Simulation summary

According to r2SCAN+rVV10, tetragonal TiGeSe (No. 129) has a density of 6.53 g/cm³, an energy above competing phases of 17 meV/atom, a cohesive energy of 4.79 eV/atom and a states at Fermi level of 0.23 per eV per atom. At the DFT (r2SCAN) level, tetragonal FeCo2Ni (No. 123) shows a formation energy of -0.06 eV per atom. At the DFT (r2SCAN) level, rhombohedral MnIn30HfO48 (No. 148) shows a calculated band gap of 0.00 eV. At the DFT (r2SCAN) level, a (115) slab of orthorhombic Th8Zn5Ga3Si10 (No. 38) shows a surface energy of 1.11 J/m². At the the study of adsorption in HSE06 (starting from r2SCAN's structures) level, a (0001) slab of trigonal V2Cd2C (No. 164) shows an adsorption energy of O by HSE06 of 1.64 eV. At the r2SCAN+U (on a learned potential's structures, which DFT didn't relax again where its forces were small, with any size correction from that potential's own relaxations) level, rhodonite (MnSiO3) shows a migration barrier for interstitial Cu along the easiest path of 1.03 eV. Experiment gives Y2O3 (Ia-3) a volume of 14.91 Å³/atom (diffraction). According to DFT (r2SCAN), rhombohedral Y2O3 (No. 167) has a volume of 14.6 Å³ per atom. According to DFT (PBEsol), tetragonal CaY2Al6 (No. 141) (compare: mixture) has a volume in PBEsol of 20.10 Å³ per atom and a formation energy in PBEsol of -0.470 eV per atom.